Computed values

Ga2Cu2TeS3 [#5], temperature: 300, mass of: Ga, mass: 27.0 / Boltzmann equation in r2SCAN, with Ga's mass set to 27 / wave-like tunneling fraction of the lattice thermal conductivity at 300 K from the Boltzmann transport equation in r2SCAN with the mass of one element altered: 1.92 % / relative weight of four-phonon processes in the scattering of heat-conducting phonons at 300 K after changing the mass of one atomic species (r2SCAN Boltzmann transport): 11.9 % / mean free path above which phonons carry half of the heat at 300 K (Boltzmann transport equation, r²SCAN, altered mass for one element): 208.4 nm / r2SCAN phonon thermal conductivity in the a direction at 300 K from Boltzmann transport theory with one element's mass artificially altered: 7.34 W/mK / κl,b (300 K, BTE, r2SCAN, mass substitution on one element): 5.64 W/mK / κph ∥ c (300 K, phonon BTE, DFT-r2SCAN, modified mass for one element): 6.98 W/mK
RbNi4Sb2 [R-3m] / Eliashberg theory (on r2SCAN's linear response, with PBEsol's spin-orbit correction) / γ (r2SCAN, with SOC correction if any): 14.40 mJ/(mol K²) / anisotropic Eliashberg Tc (r2SCAN, with any spin-orbit correction): 0.0 K / electron-phonon coupling strength: 0.30 / superconducting transition temperature from isotropic Eliashberg theory: 0.0 K / λ × mean-squared phonon energy from r2SCAN (SOC correction included, if any): 73 meV² / Allen-Dynes logarithmic average frequency ωln (r2SCAN, any SOC correction included): 9.6 meV
Ag2CdGeS4 [Pmn21] / a fit to the RPA's screening (on r2SCAN's bands) / reciprocal screening length: 1.25 Å⁻¹
Sr5Si7 [#11] / r2SCAN+rVV10 / total magnetic moment per atom: 0.00 μ_B/atom
CuAlGeS4 [I-4], elements: metals / r2SCAN+D4 / minimum anti-site pair energy: 0.29 eV
aluminum sulfide [#109] / HSE06 / total magnetic moment per atom: 0.00 μ_B/atom
CuRhNd [#62] / r2SCAN (remark: 4f moments left out) / total magnetic moment per atom: 0.00 μ_B/atom
HgMgO2 [#166] / HSE06 / 300 K lattice thermal conductivity (LTC) along a from the Peierls–Boltzmann equation using HSE06: 13.52 W/mK / lattice thermal conductivity κb at 300 K from HSE06 BTE calculations: 13.52 W/mK / BTE-predicted c-direction phonon thermal conductivity κph at 300 K in HSE06: 25.85 W/mK / phonon mean free path at 50% cumulative lattice thermal conductivity at 300 K (BTE, HSE06): 37.2 nm / HSE06-BTE average κ_lat at 300 K with no isotope scattering: 17.94 W/mK / τ_4ph⁻¹/τ_tot⁻¹ for heat-carrying phonons at T = 300 K (HSE06, Boltzmann equation): 7.5 %
TaLaBa2O6 [#12] / MPB, on r2SCAN with the gap of HSE06 / shortest wavelength with anomalous dispersion in a waveguide: 594 nm
SrAl2O4 [P21/c] / HSE06 / total magnetic moment per atom: 0.00 μ_B/atom
SnLiTe2 [#15] / r2SCAN / total magnetic moment per atom: 0.00 μ_B/atom
Sc2MgO4 [#227] / r2SCAN / electronic dielectric permittivity εel (r2SCAN meta-GGA): 3.71
MnSnF6 [R-3] / r2SCAN / shear modulus G: 20 GPa / Young's modulus of elasticity: 43 GPa
CdRh3B [#221] / r2SCAN / total magnetic moment per atom: 0.00 μ_B/atom
(11-20)-oriented InSiO3 surface [#162] / r2SCAN / surface energy: 1.04 J/m2
NpDy6O12 [#148] / r2SCAN (remark: 4f levels left out) / computed Kane energy parameter of the lowest vertical band-to-band transition: 0.00 eV
corundum-type Mg4Ta2O9 [P-3c1] / Meep, on r2SCAN with the gap of HSE06 / efficiency η of a metalens zone (λ = 633 nm): 21.1 %
GaBe2AgSe4 [#121] / r2SCAN / ΔEf: -0.68 eV atom⁻¹
Mg5SeS4 [I4/m], temperature: 300 / r2SCAN+rVV10 / lattice contribution to the thermal conductivity at 300 K, maximized over direction (Boltzmann equation, r2SCAN functional): 7.82 W/mK / average lattice thermal conductivity κL at 300 K without isotope scattering (Boltzmann transport equation, r2SCAN): 7.31 W/mK / τ_4ph⁻¹/τ_tot⁻¹ for heat-carrying modes (r2SCAN-BTE, T = 300 K): 10.1 % / MFP below which phonons contribute 50% of κ_lat at 300 K (r²SCAN, BTE): 48.4 nm / r2SCAN-BTE κl ∥ a at 300 K: 6.81 W/mK / component of the lattice thermal conductivity tensor along b at 300 K (DFT-r2SCAN, BTE): 6.81 W/mK
YIn(BO3)2 [R-3] / r2SCANh / computed electronic band gap: 5.67 eV
In2Y2Se5 [#164] / r2SCAN+rVV10, for the best-conducting or the mean polarisation (remark: above a zero of ε1 at 0.47 eV that is too damped to count) / lowest plasmon energy for the electric field along the most conductive direction or averaged over directions: 1.11 eV
CrCu6O8 [#225] / r2SCAN+U / maximum phonon frequency ω_max at the Gamma point (no NAC): 631 cm-1 / strength of the most intense infrared absorption line normalised to the summed strength of all lines: 51 % / integrated intensity of the strongest infrared band: 3916 km/mol per formula unit / total IR intensity per unit volume: 41.53 km/mol per Å³ / position of the strongest IR band: 448 cm-1
bismuth tantalate [#60] / r2SCAN+rVV10 / ΔEf: -2.44 eV atom⁻¹
Ni5Fe4 [#139] / r2SCAN, for the best-conducting or the mean polarisation / lowest plasmon energy for the electric field along the most conductive direction or averaged over directions: 11.84 eV
(2 2 1)-oriented InY3Se6 surface [#36] / r2SCAN+rVV10 / surface energy: 0.62 J/m2
Ru3V2Si [#65] / r2SCAN / V/N: 13.0 Å³/atom
InAgZr6 [#200] / phonons alone in r2SCAN, at 300 K / r2SCAN electron mean free path at 300 K: 4.0 nm
NaSbTeO6 [#163] / HSE06 / computed direct band gap: 4.63 eV
ReMg3H7 [#194] / r2SCAN / electronic dielectric permittivity εel (r2SCAN meta-GGA): 4.54
Cu2SrGeSe4 [#40] / r2SCAN+rVV10 / r2SCAN-BTE κl ∥ a at 300 K: 1.61 W/mK / component of the lattice thermal conductivity tensor along b at 300 K (DFT-r2SCAN, BTE): 1.12 W/mK / lattice thermal conductivity κL in the c direction at 300 K from the phonon BTE with the r2SCAN functional: 1.72 W/mK / MFP below which phonons contribute 50% of κ_lat at 300 K (r²SCAN, BTE): 35.4 nm / average lattice thermal conductivity κL at 300 K without isotope scattering (Boltzmann transport equation, r2SCAN): 1.49 W/mK / τ_4ph⁻¹/τ_tot⁻¹ for heat-carrying modes (r2SCAN-BTE, T = 300 K): 7.0 %
germanium selenide [#63] / r2SCAN+D4, harmonic / minimum optical phonon frequency at q = 0 (r2SCAN, imaginary given as negative): 22 cm-1 / ω_max(Γ) (r2SCAN, no LO-TO splitting): 324 cm-1 / lowest wavenumber of the cell-doubling phonons calculated with r2SCAN (negative if imaginary): 19 cm-1 / r²SCAN minimum phonon frequency (negative if imaginary, otherwise set to 0): 0 cm-1 / maximum phonon energy ħω_max (r²SCAN): 324 cm-1 / average phonon frequency (r2SCAN): 162 cm-1; vs measured: GeSe (gamma, hexagonal layered, P63mc): highest zone-centre phonon = 269 cm⁻¹ (Raman spectroscopy)
palladium(II) selenide [#84] / r2SCAN (remark: only rough, in a semimetal) / ratio of the second-largest to the largest principal plasma energy: 0.96